Computed values

Within GGA-PBEsol, the (111) fcc palladium surface (film thickness 4.5 Å) is found to have a work function of 5.35 eV. Experimentally, the (111) surface of Pd (Fm-3m) has a work function of 5.55 eV ((111) face).

Within PBE+D3, a gallium substitutional on mercury (Ga_Hg) in wurtzite mercury(II) sulfide (1 in every 18 substituted) (remark: doubtful: it includes the strain energy of another functional's geometry) is found to have a substitution energy of -0.46 eV.

A freestanding sheet of 3R-molybdenum(IV) selenide (3-layer) was studied in HSE (remark: doubtful: the step to a band edge, which was taken from another method's bands, may not hold here), where its theoretical minimum vertical band gap equals 1.980 eV. As measured, bulk MoSe2 (P63/mmc) has a smallest direct gap of 1.47 eV (single crystal, optical absorption).

Within HSE, Cs2AgInCl6 double perovskite (space group Fm-3m) is found to have a theoretical bandgap energy of 2.27 eV.

the (100) In5As3Sb2 surface (space group Imm2) (film thickness 4.5 Å) was studied in GGA-PBE, where its specific surface energy equals 0.32 J/m².

Within GGA-PBE, the (001) scheelite-type barium tungsten oxide surface (space group I41/a) (film thickness 12.9 Å) is found to have an electron affinity χ of 2.44 eV.

Within r²SCAN, the (11-20) AlB2-type hafnium diboride surface (film thickness 10.9 Å) is found to have a N(E) within ~0.2 eV of E_F of 0.393 states/eV per atom.

A (0001) slab of TaGe2 (tantalum digermanide) (space group P6222) (film thickness 11.3 Å) was studied in r²SCAN (remark: doubtful: it includes the strain energy of another functional's geometry), where its specific surface energy equals 1.88 J/m².

Al substituting for Cu in SnCuO2 (space group P4mm) (1 in 8) was studied in LDA, where its N(E) within ~0.4 eV of E_F equals 0.311 states/eV per atom.

Within GGA-PBE, a (11-20) slab of Sr2N (distrontium nitride) (space group R-3m) (film thickness 5.7 Å) (remark: doubtful: it includes the strain energy of another functional's geometry) is found to have a specific surface energy of 0.64 J/m².

ZrNiGe2 (space group Pmn21) was studied in r²SCAN, where its N(E) within ~0.2 eV of E_F equals 0.371 states/eV per atom.

the (11-20) KGdO2 surface (space group R-3m) (film thickness 7.0 Å) was studied in GGA-PBEsol, where its ionisation energy equals 3.31 eV.